First-principles data

PET-MAD-S 1.6 (machine-learned potential) run on cubic cadmium selenide (space group F-43m) finished: longitudinal acoustic velocity (polycrystalline average) = 3.521 km/s, polycrystalline transverse sound velocity = 1.660 km/s, θ_D from elastic constants = 181.4 K; vs experimental value: CdSe (P63mc): longitudinal speed of sound = 3.86 km/s (single crystal, 300 K, piezoelectrically active mode), transverse speed of sound = 1.59 km/s, Debye temperature = 180 K
DFT (PBEsol) run on NbRu2Zn (space group P4/mmm) finished: cell volume per atom = 14 Å3/atom
r²SCAN+rVV10 run on SnAt2, nanosheet, bilayer, parallel stacking, At over At finished: lattice constant a = 4.523 Å, mean NN distance = 3.261 Å, out-of-plane distance between the outermost atoms = 11.93 Å, center-to-center interlayer distance = 8.020 Å
DFT (PBEsol) run on Ca2ZnCdP2 (space group P2/m), (2,2) superlattice finished: K_0 = 60 GPa
rMS-RPBEl run on BaSrCaIn2Sb4 (space group P21/m), (2,2) superlattice (remark: doubtful: it includes the strain energy of another functional's geometry) finished: E_form = -0.7 eV atom⁻¹
DFT (LDA) run on Co2FeGa (space group Fm-3m) finished: net spin moment = 1.2 μ_B/atom; vs experimental value: saturation moment per atom = 1.29 μB
DFT (r2SCAN) run on Mg2Cd4S4TeSe (space group Cm) finished: E_form = -1.0 eV atom⁻¹
HISS run on Mo2RuPtSi2 (space group Pmc21), (1,1) superlattice finished: density of electronic states g(E) within roughly 0.4 eV on either side of the Fermi level = 0.331 states/eV per atom
hybrid DFT (HSE06) run on Ta2Te2Se3S3 (space group C2), (2,2) superlattice finished: calculated energy band gap = 0.0 eV
EAM (force field) run on PtAuAg2 (space group P-3m1), 3 + 3 superlattice finished: Voigt–Reuss–Hill shear modulus = 42.65 GPa, Young's modulus (Voigt–Reuss–Hill average) = 117.5 GPa, Poisson's ratio (Voigt–Reuss–Hill average) = 0.378, longitudinal acoustic velocity (polycrystalline average) = 3.711 km/s, polycrystalline transverse sound velocity = 1.645 km/s, θ_D from elastic constants = 219.3 K
TASK run on HfTiFe4Al2 (space group P4/mmm), (1,1) superlattice (remark: doubtful) finished: net spin moment = 0.9 μ_B/atom
DFT (r2SCAN) run on ThPbS3 (space group P21/m) finished: E_form = -1.6 eV atom⁻¹
hybrid DFT (HSE06) run on xenotime-type gadolinium arsenate finished: net spin moment = 1.2 μ_B/atom
r²SCAN+SOC run on HfRuGe (space group Pnma) (remark: doubtful: it includes the strain energy of another functional's geometry) finished: E_form = -0.8 eV atom⁻¹
SevenNet-l3i5 (machine-learned potential) run on BaSrIn2Sn2H2 (space group Pc), (2,2) superlattice finished: cell volume per atom = 27 Å3/atom
TM run on ordered Mo0.5W0.5Fe3 (space group Amm2), (1,1) superlattice (remark: doubtful: it includes the strain energy of another functional's geometry) finished: E_form = 0.1 eV atom⁻¹
DFT (r2SCAN) run on CoAu2Ni2 (space group I4mm) finished: density of electronic states g(E) within roughly 0.4 eV on either side of the Fermi level = 0.991 states/eV per atom, spin polarization around the Fermi energy = -63.49 %, maximum local spin moment = 2.076 Bohr magnetons
WC run on NbMoNi6 (space group P-3m1), (2,2) superlattice finished: density of electronic states g(E) within roughly 0.4 eV on either side of the Fermi level = 0.813 states/eV per atom
rSCAN run on ordered Ba0.5Sr0.5O2 (space group P-1), (2,2) superlattice (remark: doubtful: it includes the strain energy of another functional's geometry) finished: E_form = -2.0 eV atom⁻¹
rev-vdW-DF2 run on Zr3Sn (space group P63/mmc) finished: density of electronic states g(E) within roughly 0.4 eV on either side of the Fermi level = 0.995 states/eV per atom
DFT (PBEsol) run on ordered Mo0.5W0.5Al5 (space group P312), (1,1) superlattice finished: E_form = -0.2 eV atom⁻¹
hybrid DFT (HSE06) run on Pb3SnS2Te2 (space group Cm) finished: median photon energy hν for optical transitions = 2.825 eV
DFT (PBEsol) run on PrTiGe (space group P4/nmm) finished: cell volume per atom = 21 Å3/atom; vs experimental value: volume = 22.24 Å³/atom (diffraction)
DFT (r2SCAN) run on omega-phase titanium finished: cell volume per atom = 17 Å3/atom; vs experimental value: Ti (P63/mmc): volume = 17.66 Å³/atom (diffraction)